RbTiO(AsO4) (Pna21): calculated and measured properties

Volume: calculated: HSE06+D3 14.51 Å³/atom; RPBE 16.19 Å³/atom; PBEsol 14.9 Å³/atom; r²SCAN+D4 14.82 Å³/atom; revPBE+D3 15.18 Å³/atom; PBE 15.53 Å³/atom; PBE0 14.97 Å³/atom; revPBE 16.03 Å³/atom; r²SCAN+D3 14.77 Å³/atom; LDA 14.34 Å³/atom; r²SCAN 14.95 Å³/atom; r²SCAN0 14.66 Å³/atom; BLYP 16.02 Å³/atom; HSE06 14.99 Å³/atom | measured: 14.78 Å³/atom (10 K, diffraction)
Density: calculated: r²SCAN 4 g/cm³ | measured: 4.05 g/cm³ (single crystal); 4.018 g/cm³ (single crystal)